DFT results

## Y₂Sc₄InN₇ (No. 166), Cd on the Sc site (site 2 of 2), 1-in-12 replacement
DFT-r2SCAN results
unit cell dimension a: 3.304 angstrom
lattice parameter c: 55.90 angstrom
average of the 6 shortest interatomic distances from the doping site: 2.437 angstrom
ΔV_atom/V_atom: 0.852 %

## ordered Ga₀.₆Al₀.₄N (No. 44), Zn on the Ga site (site 1 of 2), 1-in-15 replacement
DFT-PBEsol results
computed largest Eg near the Fermi energy: 2.396 eV
computed HOMO-LUMO energy gap ΔEHL: 0.000 eV
experimental value: Ga0.6Al0.4N (alloy, wurtzite, P63mc): band gap 4.22 eV (film, 295 K, optical transmission)